Simulation summary

cubic boron arsenide, +3.6% [110]/[001] shear strain / r²SCAN / calculated band gap: 1.18 eV [measured: unstrained BAs (cubic, F-43m): band gap = 1.81 eV]
Cu3Au-type HfIr₃ / HSE12s / calculated band gap: 0.00 eV
Sn₂GePb₅ [No. 35], under biaxial strain of +2% in the (001) plane / HSE03 / calculated band gap: 0.00 eV
HP-bismuth(III) oxide / r²SCAN+D4 / calculated band gap: 2.11 eV [measured: Bi2O3 (cubic): band gap = 2.9 eV (300 K, approximate)]
LuBiO₃ [No. 148], pressure: 2 GPa / LDA / calculated band gap: 2.44 eV
copper ditelluride [No. 58] / WC / calculated band gap: 0.00 eV [measured: CuTe2 (Pa-3): band gap = 0 eV (a metal, no gap)]
strontium hexafluorotitanate [No. 225] / HSE06 / calculated band gap: 7.16 eV
TiWMo2Si8 [P4/mmm] / HSE06 / calculated band gap: 0.00 eV
ZnAl₂SeTe₃ [No. 1], -2.25% [001] uniaxial strain, lateral dimensions fixed / HSE06 / calculated band gap: 2.46 eV
Y2InN [C2/m] / HSE06 / calculated band gap: 0.00 eV
Mg₃CdO₄ [No. 12], cell parameters taken from Mg₃ZnO₄ / r²SCAN / calculated band gap: 3.63 eV
PtP2 [Pa-3], on the lattice of PtAs2 / LDA / calculated band gap: 0.45 eV
RuAsP [No. 31], (001) in-plane biaxial strain of +3%, no out-of-plane cell relaxation / TPSS / calculated band gap: 0.40 eV [measured: unstrained RuAsP (phase not stated): band gap = 0.8 eV]
Au₂CdSnSeTe₃ [No. 8] / AM05 / calculated band gap: 0.00 eV
Ca₂AuPd [No. 123] / WC / calculated band gap: 0.00 eV
PbGe₈C [No. 160] / HSE06 / calculated band gap: 0.00 eV
CaSnO3 [R-3], -2% biaxial strain in the (0001) plane / HSE06 / calculated band gap: 5.07 eV [measured: unstrained CaSnO3 (R-3): band gap = 4.4 eV (powder, optical absorption)]
Al2WO6 [P-31m] / B3PW91 / calculated band gap: 4.12 eV
K₂Na₂MgZn₃P₄ [No. 42], +3% [100] uniaxial strain, lateral dimensions fixed / DD-RSH-CAM / calculated band gap: 1.70 eV
Mg₂Zn₄Se₅Te [No. 143] / r²SCANh+SOC / calculated band gap: 2.64 eV
K4SSe [C2/m], on the lattice of Tl4SSe / HSE06 / calculated band gap: 1.91 eV
YTeF [P63mc] / DSH / calculated band gap: 2.58 eV
aluminum tantalate [No. 13] / BLYP / calculated band gap: 3.56 eV
TiWCN [No. 31] / HSE06 / calculated band gap: 0.00 eV